Computed values

According to DFT-PBE, AlF6LiZn (space group P-31c, trigonal) has a net magnetic moment of 0.00 μB/atom.

At the r2SCAN+rVV10 level, Ca3YSb3 (space group R3c) shows a density of 4.63 g/cm³ and a cohesive energy of 4.07 eV/atom.

At the DFT (r2SCAN) level, ClMnO2Sb (space group P21/c, monoclinic) shows a density of 4.66 g/cm³, an energy above competing phases of 18 meV/atom and a cohesive energy of 4.14 eV/atom.

According to DFT (r2SCAN), NaO6W2 (space group Fm-3m, cubic) has a volume of 12.5 Å³/atom.

At the DFT (r2SCAN) level, RaPbF6 (space group R-3m) shows a density of 6.81 g/cm³, an energy above competing phases of 9 meV/atom and a cohesive energy of 4.13 eV/atom.

According to G0W0 from r2SCAN, CaF7TlZr (space group Cmcm, orthorhombic) has a calculated excess of the least direct gap over the band gap by G0W0, before the exciton of 0.08 eV.

According to hybrid DFT (HSE06), CuVSe3 (space group Pnma) has a calculated band gap of 0.00 eV.

At the a learned potential, which relaxed it where DFT didn't level, Mg9Pt (space group R-3, rhombohedral) shows a volume, as a learned potential alone relaxes it of 20.84 Å³ per atom, a formation energy, as a learned potential alone relaxes it of -0.175 eV per atom and an energy above rivals, as a learned potential alone relaxes it of 48 meV per atom.

At the r2SCAN+rVV10 level, AgNaO (space group I4/mmm, tetragonal) shows a density of 4.86 g/cm³, an energy above competing phases of -16 meV/atom and a cohesive energy of 3.28 eV/atom.

At the DFT (r2SCAN) level, CeCsS2 (space group R-3m, rhombohedral) shows a density of 4.36 g/cm³, an energy above competing phases of -156 meV/atom and a cohesive energy of 4.77 eV/atom.

According to DFT (r2SCAN), CsRb2BiF6 (space group P21) has a net magnetic moment of 0.00 μB/atom.

According to hybrid DFT (HSE06), Cl2In2O5Ra3 (space group I4/mmm, tetragonal) has a calculated least direct gap of 3.28 eV.

At the DFT (r2SCAN) level, Sc3RhC4 (space group Immm) shows a volume of 11.6 Å³/atom. As measured, Sc3RhC4 (C2/m) has a volume of 11.55 Å³/atom (diffraction).

According to r2SCAN+rVV10, ClIn (space group Fm-3m, cubic) has a net magnetic moment of 0.00 μB/atom.

According to DFT-PBEsol, GdLuO3 (space group R3c, rhombohedral) (remark: without LO-TO splitting) has a highest zone-center phonon frequency of 599 cm-1.

At the DFT (r2SCAN) level, CuLiMn2N2 (space group Pm, monoclinic) shows a volume of 11.0 Å³/atom.

At the DFT (r2SCAN) level, Co6H (space group R-3m, rhombohedral) shows a formation energy of 0.04 eV/atom.

At the r2SCAN+U level, MnO3Sc (space group R-3, rhombohedral) shows a volume of 11.1 Å³/atom.

At the r2SCAN+U level, CaFe2O6Si (space group C2, monoclinic) shows a largest atomic moment of 3.98 μB, a magnetisation of 0.00 T and a lead of parallel spins over the best other order of -159 meV per magnetic atom.

At the DFT (r2SCAN) level, PdZn3 (space group I4/mmm, tetragonal) shows a net magnetic moment of 0.00 μB/atom.

At the DFT-PBE level, AsCd2Cl2 (space group P21/c, monoclinic) shows a density of 4.48 g/cm³, an energy above competing phases of 4 meV/atom and a cohesive energy of 2.20 eV/atom.

According to r2SCAN+U, Rb2FeTiO4 (space group C2) (remark: the magnetic order is undecided) has a net magnetic moment of 0.50 μB/atom.

According to r2SCAN+U, Cr2Lu2O7 (space group C2/m, monoclinic) has a formation energy of -2.87 eV/atom.

According to r2SCAN+rVV10, BCuMg2Se4 (space group Pc, monoclinic) has a net magnetic moment of 0.00 μB/atom.

At the DFT-PBE level, CaH2 (space group Cmce, orthorhombic) shows a density of 1.84 g/cm³, a cohesive energy of 2.61 eV/atom and a states at Fermi level of 0.01 per eV per atom. In experiments on CaH2 (Pnma), the density is 1.902 g/cm³ (298 K) and the cohesive energy is 2.75 eV per atom.

According to hybrid DFT (HSE06), HfI4Zr (space group P21/m, monoclinic) has a volume of 36.4 Å³/atom.

At the derived from a Pourbaix diagram (r2SCAN+U, with tabulated energies of ions and oxides) level, NiO3Sn (space group R-3, rhombohedral) shows a largest driving force per Ni atom to decompose in water at pH 0 from 1.23 to 1.8 V of 1.35 eV.

According to DFT (r2SCAN), GaSb2SiV4 (space group I4/mcm, tetragonal) has a volume of 16.8 Å³/atom.

At the DFT (r2SCAN) level, CoK2MnS4 (space group Fddd, orthorhombic) shows a volume of 24.5 Å³/atom.

At the DFT (r2SCAN) level, Na2Pb2O5 (space group C2/m) shows a formation energy of -1.28 eV/atom.

According to DFT (r2SCAN), AsN4U3 (space group R-3m, rhombohedral) has an energy given off in reacting with ice of 1.18 eV per molecule.

At the DFT (r2SCAN) level, CuNaSe2 (space group Pnnm, orthorhombic) shows a density of 4.49 g/cm³, an energy above competing phases of 7 meV/atom and a cohesive energy of 3.11 eV/atom.